HSE predicts that ordered Hf0.5Ti0.5O2(1 0 0) (I-4m2, #119) (5.8 Å thin film) has a calculated band gap of 4.23 eV. Experimentally, Hf0.5Ti0.5O2 (orthorhombic, Pbcn) has an optical gap of 3.42 eV (nanostructure, nanocrystalline sputtered film, allowed indirect transition, optical transmission).
PW91 gives ordered Sn0.375Si0.125Ge0.5 (P-43m, #215) a volume of 27.6 Å³ per atom.
GGA-PBE gives Ga3SbAs2(11-20) (P3m1, #156) (6.3 Å thin film) a mean distance to the nearest neighbour of 2.522 Å, a distance between the film's outermost nuclei of 4.978 Å and a shortest distance between two atoms of 2.471 Å.
GLLB-SC gives Tl3AsSe2S (Cm, #8) an electron effective mass of 0.40 electron masses.
PET-MAD-S 1.6+D3(BJ) (machine-learned potential) predicts that Bi2Sb2Se3Te2S (Pm, #6) has a volume of 29.2 Å³ per atom.
LDA predicts that 3C-SiC (F-43m, #216) has a lattice constant a of 4.335 Å. In experiments on it, a = 4.36 Å (3C, 298 K).
r²SCAN gives Cd2SeS (P-4m2) a transverse speed of sound in a polycrystal of 1.771 km/s and an elastic Debye temperature of 197.8 K.
r²SCAN+D3(BJ) gives the neutral Se vacancy in ordered MoSe0.5Te1.5 (P2_1/m, #11) (24-atom host supercell) a density of states within about 0.4 eV of the Fermi level of 0.366 states/eV per atom.
GGA-PBEsol predicts that YAgTe2(1 0 0) (P-42_1m, #113) (3.5 Å thin film) has a mean distance to the nearest neighbour of 2.722 Å, a distance between the film's outermost nuclei of 2.966 Å and a shortest distance between two atoms of 2.603 Å.
MACE-MPA-0 (machine-learned potential) gives TiAlO3 (R3c, #161) a bulk modulus of 197 GPa.
PET-OMat-S (machine-learned potential) predicts that the neutral Si vacancy in Hf5Si3 (P6_3/mcm, #193) (silicon-rich, 32 atoms/cell) has a formation energy of 3.45 eV.
HSE06@PBE gives SnS2(1 1 0) (I-42d, #122) (15.2 Å thin film) an ionization energy of 7.35 eV. Experiment gives SnS2 (P-3m1) an ionisation energy of 6.44 eV (single crystal, 300 K, slight surface contamination, possible band bending, XPS).
LDA predicts that InAlPSb(11-20) (R3m, #160) (8.4 Å thin film) has an electron affinity of 4.28 eV.
vdW-DF gives a sheet of TiSSe (P3m1) (2 layers) a work function of 5.59 eV.
r²SCAN+D3(BJ) predicts that a sheet of AuBr (P42/ncm) (4 layers) has an ionization energy of 5.50 eV.
MACE-MPA-0+D3(BJ) (machine-learned potential) gives a freestanding sheet of Sb2Te3 (R-3m, #166) (3 monolayers) a cleavage energy of 0.51 J/m².
PET-MAD-S 1.6 (machine-learned potential) gives PdSeS(1 0 0) (Pca2_1, #29) (8.5 Å thin film) a surface energy of 0.72 J/m².
GGA-PBEsol predicts that ordered Cd0.5Hg0.5Te(11-20) (P3m1, #156) (4.6 Å thin film) has a mean distance to the nearest neighbour of 2.732 Å, a distance between the film's outermost nuclei of 2.797 Å and a shortest distance between two atoms of 2.727 Å.
GGA-PBE predicts that B2 GaCo has a lattice constant a of 2.883 Å, a density of 8.915 g/cm³, a mean distance to the nearest neighbour of 2.497 Å and a shortest distance between two atoms of 2.497 Å. In experiments on GaCo (Pm-3m), a = 2.883 Å (diffraction).
HSE gives ordered Sc0.5Al0.5N(0 1 0) (Pna2_1, #33) (10.3 Å thin film) a calculated band gap of 3.63 eV.
GGA-PBE gives hexagonal CoNiP an energy of mixing from Ni2P and Co2P in the P-62m structure of 0.968 meV/atom.
rev-vdW-DF2 gives rhombohedral SbI3 (R-3, #148) a formation energy of -0.65 eV per atom. Experimentally, it has a formation enthalpy of -100.4 kJ/mol, or -0.2601 eV/atom (298 K).
GGA-PBE gives ordered Sn0.875Ge0.125 (P-43m, #215) a density of states within about 0.4 eV of the Fermi level of 0.120 states/eV per atom, a shear modulus (Hill average) of 21.18 GPa, a Young's modulus (Hill average) of 53.52 GPa, an energy of mixing from Sn and Ge in the Fd-3m structure of 21.30 meV/atom, a Poisson's ratio (Hill average) of 0.263 and a Vickers hardness (empirical estimate) of 3.199 GPa.
PBE+D3(BJ) predicts that Ga2AlAsSb2(0 1 0) (Imm2, #44) (8.6 Å thin film) has an ionization energy of 4.64 eV.
GGA-PBE gives ZnCdSSe (Pm, #6) a highest zone-centre vibration of the computed cell of 271.4 cm⁻¹ and an energy of mixing from Zn2SSe and Cd2SSe in the R3m structure of 14.95 meV/atom.
GGA-PBEsol gives rock salt SrSe(1 1 0) (19.7 Å thin film) a surface energy of 0.79 J/m².
SevenNet-l3i5 (machine-learned potential) gives a Pt substitutional on Ag in NiAg (R-3m, #166) (1/16 substitution) a substitution energy of -0.40 eV.
LDA predicts that CsCNS(1 0 0) (Pnma, #62) (12.3 Å thin film) has an electron affinity of 1.60 eV.
HSE06@PBE gives a freestanding sheet of GaSe an ionization energy of 6.20 eV.
r²SCAN+rVV10 predicts that a Co substitutional on Pt in Ti2Pt2SiGe (P-4m2, #115) (1/8 substitution) (remark: doubtful: the moment doesn't fit the electron count, so bands are partly filled on this k-mesh) has a net spin moment of the cell of 0.756 μB and a largest spin moment on one atom of 0.102 μB.
GGA-PBEsol gives CaAgAs(11-20) (P6_3/mmc, #194) (4.4 Å thin film) an electron affinity of 3.59 eV.
GGA-PBEsol predicts that Se substituting for Cl in a sheet of ZrNCl (1 in 8) (remark: doubtful: the moment doesn't fit the electron count, so bands are partly filled on this k-mesh) has a net spin moment of the cell of 0.778 μB and a largest spin moment on one atom of 0.456 μB.